DFT results

Within PET-OMat-S (machine-learned potential), rhombohedral BaTi₂HfO₆ (barium titanium hafnium oxide) [R32, #155] (at 6 gigapascals) is found to have a volume of 12.1 Å³ per atom. trigonal AlGa₃Sb₄ (aluminum gallium antimonide) [P3m1, #156] (at 2 gigapascals) was studied in DFT (PBE), where its volume equals 28.9 Å³ per atom. Within AM05, MgTe [F-43m] is found to have a volume of 33.8 Å³ per atom. In the lab, MgTe (P63mc) shows a volume of 33.00 Å³/atom (diffraction). Within rigid-ion Morse (force field), rhombohedral Sn₂Zn₄SiGeO₁₂ [R3, #146] is found to have a volume of 10.0 Å³ per atom. Within DFT-LDA, tetragonal HZO (HfZrO₄) [P4̄m2, #115] (-1% strain applied along the [001] axis) is found to have a volume of 10.6 Å³ per atom. orthorhombic VTa₂NbS₈ (vanadium tantalum niobium sulfide) [Pmmm, #47] (-2% (001) biaxial strain) was studied in DFT (PBEsol), where its volume equals 18.5 Å³ per atom. Within SevenNet-0 (machine-learned potential), rhombohedral In₃Ga₂P₅ (indium gallium phosphide) [R3m, #160] is found to have a volume of 24.2 Å³ per atom. orthorhombic ZnGeN2 [Pna21] was studied in AM05, where its volume equals 11.4 Å³ per atom. In the lab, it shows a volume of 11.40 Å³/atom (diffraction). orthorhombic SnZn₇S₄Se₄ [Cmmm, #65] was studied in DFT (PBEsol), where its volume equals 17.9 Å³ per atom. trigonal VMnAsP [P3m1, #156] was studied in DFT (PBEsol), where its volume equals 13.5 Å³ per atom. PbSnO3 [P4mm] was studied in DFT (PBE), where its volume equals 14.6 Å³ per atom. Experiment gives PbSnO3 (Fd-3m) a volume of 15.39 Å³/atom (diffraction). cubic Cu-Ni compound Cu₃Ni [Pm3̄m, #221] was studied in DFT (PBE), where its volume equals 11.6 Å³ per atom.